First-principles data

PET-MAD-S 1.6 (machine-learned potential) gives InGa2N3 (P63mc) (-1% biaxial strain in the (0001) plane) a strain energy of 2.886 meV per atom and an average of the two in-plane principal stresses (tension taken as positive) of -3.660 GPa.

PBE predicts that ordered Co2Hf0.5Zr0.5Si2 (C2/m, #12) (+3% uniaxial strain along [100]) has a mean atomic volume of 14 Å3/atom.

LDA predicts that Au2O2Se (I4/mmm) has a ΔEf of 0.3 eV/atom.

PBE gives Hf5CN4 (I4/mmm, #139) (-4.5% uniaxial strain along [110]) a lattice parameter a of 3.159 Å, a length of lattice vector c of 23.04 Å, a calculated density of 13.90 g/cm^3, an average nearest-neighbor distance of 2.174 Å, a shortest bond length from N to its first coordination sphere of 2.174 Å and a largest N–ligand distance in the first coordination shell of 2.338 Å.

PBEsol gives CoSc6Te2 (P-62m, #189) (-1% uniaxial strain along [0001]) a mean atomic volume of 21 Å3/atom.

r²SCAN gives Zr2LaNaO6 (I-42m, #121) (remark: doubtful) a conduction-band effective mass of 1.31 m_e.

HSE06 gives TiSiC2 (P3m1) (-0.5% uniaxial strain along [0001]) a theoretical band gap of 1.7 eV.

SevenNet-0+D3(BJ) (machine-learned potential) gives pyrochlore TaAgO3 (Fd-3m, #227) a mean atomic volume of 14 Å3/atom. When TaAgO3 (R3c) is measured, the volume is 12.10 Å³/atom (diffraction).

r²SCAN+rVV10 gives ordered InTe0.125S0.125Se0.75 (P3m1, #156) a conduction-band effective mass of 0.12 m_e.

PBE predicts that ZrTi3O8 (Immm) (+1% biaxial strain in the (001) plane) has a hole eff. mass (directional harmonic avg.) of 2.260 m_e.

rev-vdW-DF2 predicts that ordered CoS0.5Se0.5 (P4mm, #99) has a mean atomic volume of 16 Å3/atom.

B3LYP gives ZrSn3S8 (R-3m) a theoretical direct gap Eg,dir of 1.942 eV.